ordered Hf0.2Zr0.4Ti0.4O2 (R3m), at a pressure of 5 GPa by DFT-r2SCAN -> average volume per atom 10.1 Å³/atom
wurtzite CdS (P63mc) by DFT (LDA) -> average volume per atom 23.7 Å³/atom [expt.: volume 25.12 Å³/atom (diffraction)]
elpasolite CrKCs2F6 by LDA (VWN) -> conduction-band effective mass 2.40 m0
GaY3O6 (R3) by DFT (LDA) -> theoretical E_gap 4.09 eV [expt.: GaY3O6 (Cmc21): band gap 5.49 eV (powder, UV-visible absorption)]